Computed values

Compound & Symmetry & Case & measured & Method & Remark & Conduction band minimum below the vacuum level [eV] \\
\hline
boron phosphide & - & sheet & - & DFT-LDA & - & 4.4 \\
α-cristobalite silica & - & (001) face, 7.0 Å thick & SiO2 (phase not stated): electron affinity 0.9 eV & GGA-PBEsol & - & 4.5 \\
β-indium monoselenide & P6$_{3}$/mmc & sheet, 3 ML & InSe (layered, R3m): electron affinity 4.45 eV (few layers) & PBEsol+D3(BJ) & - & 4.8 \\
trigonal MoSTe & P$\bar{3}$m1 & sheet, 3 ML & - & HSE & doubtful & 3.4 \\